Calculated properties

When Ti₂Cr₂C₃ [C2/m] is calculated with OFR2 (remark: doubtful: it includes the strain energy of another functional's geometry), the enthalpy of formation is -0.6 eV per atom. When MgZnRb₂F₆ [Fm3̄m] is calculated with HSE06, the enthalpy of formation is -3.0 eV per atom. When Sc2Sn2O7 [C2/m] is calculated with r2SCAN, the enthalpy of formation is -2.6 eV per atom. We ran mBEEF on Mg2Cd3S2Te3 [Imm2] and found that its enthalpy of formation is -0.8 eV per atom. We ran rVV10 on Y4PdZn2Al [R-3m] (remark: doubtful: it includes the strain energy of another functional's geometry) and found that its enthalpy of formation is -0.5 eV per atom. We ran r2SCAN on Zr₂CuAl [I4/mmm] and found that its enthalpy of formation is -0.3 eV per atom. When Cd4Zn2SeS3Te2 [C2] is calculated with HSE06, the enthalpy of formation is -0.7 eV per atom. When BaSr₂NiO₄ [C2/c] is calculated with PBEsol, the enthalpy of formation is -2.2 eV per atom. We ran r²SCAN+D3(BJ) on TiPtS3Se [P3m1] and found that its enthalpy of formation is -0.7 eV per atom. When Ti₂AgNiAl₂ [P6̄m2] is calculated with PBEsol, the enthalpy of formation is -0.3 eV per atom. We ran HSE06+D3(BJ) on Al₂SeSH₂ [P1] (remark: doubtful: the cell isn't fully relaxed) and found that its enthalpy of formation is -0.6 eV per atom. We ran SOGGA on In₅PAs₂Sb₂ [Imm2] and found that its enthalpy of formation is -0.1 eV per atom. When CdZn₂Se₃ [P31m] is calculated with OFR2 (remark: doubtful: it includes the strain energy of another functional's geometry), the enthalpy of formation is -0.7 eV per atom. We ran optB88-vdW on Cs₂Rb₃H₅ [C2/m] (remark: doubtful: it includes the strain energy of another functional's geometry) and found that its enthalpy of formation is -0.3 eV per atom. We ran RPA@r²SCAN on ZrTi₃Pd₂ [Amm2] and found that its enthalpy of formation is -0.5 eV per atom. We ran r2SCAN on inverse spinel Mg₂TiO₄ [Imma] and found that its enthalpy of formation is -3.1 eV per atom. When Mg2TiO4 (alloy, Fd-3m) is measured, the formation enthalpy is -3.203 eV/atom (298 K, quoted from thermochemical tables). When FeNi5 [P4/mmm] is calculated with r2SCAN, the enthalpy of formation is 0.0 eV per atom. When Ti2SiC [P63/mmc] is calculated with OFR2, the enthalpy of formation is -0.9 eV per atom. We ran RPA@r²SCAN on RbBaP [F-43m] and found that its enthalpy of formation is -0.8 eV per atom. When Sn₃N₄ [R3̄m] is calculated with RPA@r²SCAN, the enthalpy of formation is 0.4 eV per atom. When β-WB is calculated with r2SCAN, the enthalpy of formation is -0.4 eV per atom. In the lab, WB (α, tetragonal Bg α-MoB-type, I41/amd) shows a formation enthalpy of -63 kJ/mol (298 K). We ran SevenNet-l3i5 (machine-learned potential) on BaHfSbP [Cm] and found that its enthalpy of formation is -0.9 eV per atom. When Bi₃SbP₄S₄ [P1] is calculated with PET-MAD-S 1.6+D3(BJ) (machine-learned potential), the enthalpy of formation is -0.1 eV per atom. We ran rVV10 on AgPCO [P21/m] and found that its enthalpy of formation is -0.2 eV per atom. When CdInPSe [R3m] is calculated with r2SCAN, the enthalpy of formation is -0.6 eV per atom. We ran SCAN on Pb₃Ge₅ [Pmm2] (remark: doubtful: it includes the strain energy of another functional's geometry) and found that its enthalpy of formation is 0.2 eV per atom. We ran HSE06 on LaSc₂Cu [P4mm] and found that its enthalpy of formation is 0.0 eV per atom. When Cr₄Se₅S₃ [Cm] is calculated with LDA (remark: doubtful: it includes the strain energy of another functional's geometry), the enthalpy of formation is -0.6 eV per atom. When SrO₃ [Aea2] is calculated with PBEsol, the enthalpy of formation is -1.5 eV per atom. We ran HSE06 on CsNO₂ [Cm] and found that its enthalpy of formation is -0.9 eV per atom. As measured, CsNO2 (Pm-3m) has a formation enthalpy of -369.45 kJ/mol (298.15 K). When GaAl₆BN₈ [F4̄3m] is calculated with WC (remark: doubtful: it includes the strain energy of another functional's geometry), the enthalpy of formation is -1.4 eV per atom. We ran optB88-vdW on LiCu₃ [Pmm2] and found that its enthalpy of formation is 0.0 eV per atom.